Simulation summary

With MACE-MPA-0 (machine-learned potential), we obtain for TiNi5Cu2 (I4/mmm) an atomic volume of 11.7 Å³ per atom.
Calculations on the (10-10) surface of La3RuIn (P63/mmc) (13.0 Å film) with DFT-HSE06 yield a density of states within about 0.2 eV of the Fermi energy of 0.532 states/eV per atom.
When InAs0.50Sb0.50 (alloy, zinc blende, F-43m) is measured, the band gap is 0.11 eV (film, 5 K, magneto-infrared transmission). With HISS, we obtain for a P-for-Sb substitution (P_Sb) (site 3 of 3) in As1 In2 Sb1 (Pm) (site fraction 1/6) a calculated maximum gap around the Fermi energy of 0.497 eV and a calculated electronic gap between occupied and empty levels of 0.497 eV.
With SevenNet-0 (machine-learned potential), we obtain for Ag substituting for Pd in Pd (Fm-3m) (1 in 27) a substitution energy E_sub of -0.05 eV.
Calculations on a F-for-O substitution (F_O) (site 6 of 8) in Ge1 Hf1 O8 Ti2 (Pmm2) (site fraction 1/32) with r²SCAN+D3(BJ) yield a substitution energy E_sub of -0.31 eV.
With r²SCAN+D3(BJ), we obtain for a sheet of AcFBrI (R3m) (1 layer) (remark: doubtful) an IP of 6.98 eV.
With r²SCAN+rVV10, we obtain for the (001) facet of Ni1 Sc1 Ti1 (Pnma) (thickness t = 3.7 Å) a surface energy γ of 1.89 J/m2.
Calculations on a (010) film of CaIr2B2 (about 9 Å thick) with DFT-PBEsol yield an E_vac − E_F of 4.53 eV.
Calculations on the (001) facet of Co5 Ir2 (C2/m) (thickness t = 11.2 Å) with DFT-PBEsol yield a surface energy γ of 3.10 J/m2.
Calculations on Zr5Ge3 (Fmmm) with DFT-PBEsol yield a density of states within about 0.4 eV of the Fermi energy of 0.897 states/eV per atom.
Calculations on the (100) facet of Cs1 Cu1 Se1 (Cmcm) (thickness t = 8.2 Å) with DFT-r2SCAN yield a surface energy γ of 0.33 J/m2.
With DFT-r2SCAN, we obtain for the (101) facet of Ge1 Hf4 Sn1 (P4/mcc) (thickness t = 6.3 Å) a mean distance to the closest neighbouring atom of 2.766 angstrom, a distance between the top and bottom atomic planes of the slab of 5.118 angstrom and a minimum nearest-neighbour distance of 2.671 angstrom.
Calculations on Cr7 Ge1 (R3̄m) (dopants close together) with PBEsol+DMFT yield a maximum long-time d-shell magnetic moment in the paramagnetic phase of 0.176 μ_B and an instantaneous d-shell moment (maximum over sites) of 1.944 μ_B.
Calculations on the (10-10) surface of FePt5 (P-62m) (4.1 Å film) with PBEsol+DMFT yield a maximum long-time d-shell magnetic moment in the paramagnetic phase of 3.006 μ_B and an instantaneous d-shell moment (maximum over sites) of 3.127 μ_B.
With PET-MAD-S 1.6 (machine-learned potential), we obtain for Al1 Ga1 In2 Zr4 (P4/mmm) a ΔE_mix vs. P4/mmm Zr₂InAl and P4/mmm Zr₂InGa of 0.494 meV atom⁻¹.
With DFT-r2SCAN, we obtain for Fe4 Mo1 Pt6 W1 (I4/mmm) a net spin moment of 1.19 μ_B/atom.
With PET-OMAD-S (machine-learned potential), we obtain for Pt1 Zr3 (Pm3̄n) a bulk modulus B of 129 GPa.
Calculations on a neutral Si vacancy (V_Si) in C1 Ge5 Si2 (Cmm2) (supercell size: 32 atoms, reference: pure elements) with DFT (LDA) (remark: doubtful: it includes the strain energy of another functional's geometry) yield an E_form of 1.72 eV.
With DFT-r2SCAN, we obtain for a neutral P vacancy (V_P) (next to 2 Al and 2 In) in Al1 In2 P3 (C222₁) (24 atoms per supercell) an average outward movement of the atoms coordinating the defect site of -0.106 angstrom and a displacement d_max of the most displaced host atom of 0.720 angstrom.
Calculations on the (112̄0) facet of Ag2 Ca1 S2 (P3̄m1) (thickness t = 10.3 Å) with LDA+SOC yield an IP of 4.91 eV.
With DFT-PBEsol, we obtain for Au3 Cs1 Rb2 Sb2 (C2/m) an a-axis length of 11.14 angstrom, a cell length b of 6.455 angstrom, a lattice parameter c of 8.188 angstrom, a mass density of 7.194 g/cc, a mean distance to the closest neighbouring atom of 3.061 angstrom and an average distance d_avg from Sb to the 3 nearest atoms of 2.659 angstrom.
Calculations on Co2 Mo1 Ni1 (Fmmm) with DFT-PBEsol yield a calculated bandgap energy of 0.00 eV.
Calculations on neutral interstitial B (Bᵢ) in Ba1 Ge4 Rh6 (P6̄m2) (33 atoms per supercell) with v2-sregTM yield a density of states within about 0.4 eV of the Fermi energy of 0.387 states/eV per atom.
Calculations on Ca2Ir5B4 (Fmmm) with AM05 yield a density of states within about 0.4 eV of the Fermi energy of 0.343 states/eV per atom.